Calculated properties

| formula | space group | system | expt. | method | remark | result |
|---|---|---|---|---|---|---|
| PtHgSb | F-43m | - | - | r2SCAN+rVV10 | - | V/N 22.2 Å3/atom |
| Cu2MnTe2 | R-3m | - | - | Meep, on r2SCAN with the gap of HSE06 | - | wire-grid polarizer extinction ratio at 193 nm 26.3 dB; wire-grid polarizer transmittance at 193 nm 30 % |
| LiAgGe2Cl6 | Pa-3 | (2 1 1) surface plane | - | r²SCAN | - | surface formation energy 0.16 J/m² |
| Ta5Ga3C | P6_3/mcm | (21-30) surface plane | - | r²SCAN | - | surface formation energy 2.49 J/m² |
| CsBaSb | P63/mmc | - | - | r²SCAN | - | net magnetic moment μ 0.00 μB per atom |
| beta-lithium aluminide | Fd-3m | spin-orbit: if heavy | - | r²SCAN | - | Allen–Dynes logarithmic average frequency 21.7 meV; product λ⟨ω²⟩ of EPC constant and mean square phonon frequency in r2SCAN, with any SOC correction 180 meV² |
| Sr11O9 | R-3m | - | - | r2SCAN+rVV10 | - | net magnetic moment μ 0.00 μB per atom |
| Mo2O6·H2O | Cm | - | - | r²SCAN | - | ΔEf -1.77 eV/atom |
| ZnGaGeN3 | P2_1 | - | ZnGaGeN3 (alloy, P63mc): band gap 3.03 eV (diffuse reflectance) | HSE | - | calculated smallest valence-to-conduction band separation at the same k-point 3.13 eV; calculated Eg (with SOC) 3.13 eV |
| ZnIn2GeN4 | Pc | (010) surface | - | r2SCAN+rVV10 | - | E_vac − E_VBM 5.31 eV |
| Fe2RuTe3Se3 | Pmn2_1 | - | - | r2SCAN+rVV10 | - | V/N 19.3 Å3/atom |
| Li22Cu7Ge7Te4 | R3m | - | - | r2SCAN+rVV10, for the best-conducting or the mean polarisation | - | energy ħω_pl of the lowest plasma resonance (highest-conductivity or mean polarisation) 2.04 eV |
| MoPt2 | Immm | (0 3 1) surface plane | - | r²SCAN | - | surface formation energy 2.42 J/m² |
| Mg4Ti5N9 | C2/m | (3 1 0) surface plane | - | r²SCAN | - | E_vac − EF 3.11 eV |
| SrCdSn2O6 | R3 | - | - | HSE | - | V/N 13.8 Å3/atom |
| PbSn7O16 | Fmmm | - | - | r2SCAN+rVV10 | - | shear modulus 91 GPa; Young's modulus (Y) 237 GPa |
| Tm2O3 (thulium sesquioxide) | R-3c | - | Tm2O3 (Ia-3): band gap 5.48 eV (optical spectra) | HSE | 4f levels left out | calculated smallest valence-to-conduction band separation at the same k-point 6.19 eV; calculated Eg (with SOC) 6.07 eV |
| reidite (ZrSiO4) | I41/a | - | highest zone-centre phonon 887 cm⁻¹ (298 K, Raman) | harmonic phonons in HSE06 (as a correction to r2SCAN's) | - | lowest zone-center optical phonon frequency (HSE06, imaginary shown as negative) 202 cm-1; HSE06 highest zone-center phonon frequency without the non-analytical correction 896 cm-1; HSE06 frequency of the lowest cell-doubling zone-boundary mode (imaginary modes shown as negative) 112 cm-1; HSE06 imaginary soft-mode frequency (most negative value, 0 if none) 0 cm-1; highest phonon frequency calculated with HSE06 1028 cm-1; average vibrational frequency calculated with the HSE06 hybrid functional 482 cm-1 |
| HfTiNb3Tc | P4mm | - | - | GGA-PBEsol | - | ΔEf -0.14 eV/atom |
| rutile GeO2 | P42/mnm | - | - | AMSET (r2SCAN's bands fitted to HSE06's, with spin-orbit coupling) | - | electron mobility at 300 K (AMSET) 372 cm²/Vs; (S²σ)_max (n-type, T = 300 K, AMSET) 4.6 μW/(cm K²); Seebeck coefficient calculated with AMSET at 300 K and an electron concentration of 10¹⁹ cm⁻³ -117 uV/K; maximum n-type thermoelectric figure of merit at 300 K for an assumed κL 0.13; AMSET electron mobility along the second-best axis at 300 K 343 cm²/Vs; inverse electron lifetime due to polar phonons in the impurity-free crystal at 300 K 14.9 per ps |
| K2SiS4 | P-1 | temperature: 300 | - | r²SCAN | - | lattice thermal conductivity along the most conductive direction at 300 K (BTE, r2SCAN) 0.73 W/(m K); Tr(κL)/3 of the isotopically pure material at 300 K (BTE, r2SCAN functional) 0.61 W/(m K); τ_4ph⁻¹/τ_tot⁻¹ for heat-carrying modes (r2SCAN-BTE, T = 300 K) 16.1 %; Λ50 at 300 K (phonon BTE, r2SCAN) 10.1 nm; lattice thermal conductivity along the a axis at 300 K from the Boltzmann transport equation with r2SCAN 0.59 W/(m K); lattice thermal conductivity along the b axis at 300 K (BTE, r2SCAN) 0.56 W/(m K) |
| KAu (potassium auride) | Cmcm | - | - | r²SCAN | - | net magnetic moment μ 0.00 μB per atom |
| ordered W0.5Mo0.5O3 | R3 | - | - | r2SCAN+U | - | net magnetic moment μ 0.00 μB per atom |
| Ba3HfSn2S9 | P6_3/mmc | - | - | r²SCAN | - | crystallographic density Dx 4.82 g/cc; cohesive energy per atom 4.53 eV/atom |